Calculated properties

crystal & symmetry & case & method & remark & result & experiment \\
\hline
LaAlTa$_{2}$O$_{8}$ & C2 & - & r²SCAN & doubtful: it includes the strain energy of another functional's geometry & formation energy -3.22 eV/atom & - \\
Fe$_{2}$Co$_{3}$PdNi$_{2}$ & Pmm2 & - & GGA-PBE & - & magnetic moment 1.51 μB/atom & - \\
Ti$_{3}$Mo$_{3}$C$_{2}$O$_{4}$ & P$\bar{3}$m1 & - & PET-OMAD-S (machine-learned potential) & - & bulk modulus 257 GPa & - \\
ordered CdS$_{0.5}$Se$_{0.5}$ & R3m & - & GGA-PBEsol & doubtful: two programs disagree under PBEsol & mean electronic relative permittivity 7.133; long-wavelength refractive index (mean over directions) 2.671 & CdS0.5Se0.5 (alloy, P63mc): refractive index 2.35 (film, transmission) \\
LiBiO$_{2}$ & P4mm & - & PBE+D3(BJ) & - & calculated band gap 1.51 eV & - \\
wurtzite cadmium(II) oxide & - & - & GGA-PBE & - & volume 17.1 Å³/atom & CdO (Fm-3m): volume 12.94 Å³/atom (diffraction) \\
BiI3-type vanadium(III) bromide & - & - & rev-vdW-DF2 & - & largest spin moment on one atom 1.914 μB & - \\
Li$_{2}$PbPSb & P4mm & - & PET-MAD-S 1.6 (machine-learned potential) & - & bulk modulus 37 GPa & - \\
Si$_{4}$C & C2/m & at 3 GPa & PET-OMAD-S (machine-learned potential) & - & volume 15.6 Å³/atom & - \\
Zr$_{2}$CSn MAX phase & - & -0.75% biaxial strain in the (0001) plane & revTPSS & - & density of states within about 0.2 eV of the Fermi level 0.405 states/eV per atom & - \\
alpha-cadmium(II) sulfate & - & - & SevenNet-0 (machine-learned potential) & - & formation energy -1.40 eV/atom & formation enthalpy -933.4 kJ/mol (single crystal, 298 K) \\
ordered GaP$_{0.4}$As$_{0.6}$ & Cm & - & GGA-PBE & - & calculated smallest direct gap 1.048 eV & GaP0.4As0.6 (alloy, F-43m): band gap 1.91 eV (300 K) \\